DFT results

InSc2N3 (P-3m1) by HSEsol → calculated smallest direct gap 3.336 eV
titanium(IV) oxide (TiO2) (P3221), +1.2% biaxial strain parallel to (11-20) by r2SCAN → calculated smallest direct gap 3.867 eV [experimental value: unstrained TiO2 (anatase, I41/amd): smallest direct gap = 3.5 eV]
Zn2MgO3 (Cm), +3.6% biaxial strain parallel to (100) by LDA → calculated smallest direct gap 1.330 eV [experimental value: Zn2MgO3 (alloy, P63mc): band gap = 3.99 eV (film, optical transmission)]
PbGeTi2O6 (P4/mmm) by PBE → calculated smallest direct gap 1.873 eV
ordered In0.5Ga0.25Al0.25N (Cm) by PBE → calculated smallest direct gap 0.731 eV
thallium cadmium triiodide (TlCdI3) (Cmcm) by r2SCAN → calculated smallest direct gap 2.605 eV
GeBi2Te4, sheet by PBE (remark: doubtful) → calculated smallest direct gap 1.187 eV
alpha-quartz silicon(IV) oxide (P3221) by HSE06@PBE → calculated smallest direct gap 8.147 eV [experimental value: SiO2 (P42/mnm): optical gap = 8.75 eV (single crystal, 290 K, optical absorption threshold)]
ZnAg2SiSe4 (I-4), +1% uniaxial deformation along [100] by PBE0@PBE → calculated smallest direct gap 2.419 eV
4H-carborundum, -0.8% biaxial strain parallel to (0001) by r2SCAN → calculated smallest direct gap 3.766 eV [experimental value: unstrained SiC (3C, F-43m): smallest direct gap = 6.0 eV (298 K)]
Al3PAsSb (P3m1), at 8 GPa by PBE+D2 → calculated smallest direct gap 0.815 eV
ordered Al1.5Ga0.5O3 (R3) by WC → calculated smallest direct gap 4.858 eV [experimental value: Al1.5Ga0.5O3 (alloy, R-3c): band gap = 7.88 eV (film, XPS energy-loss onset)]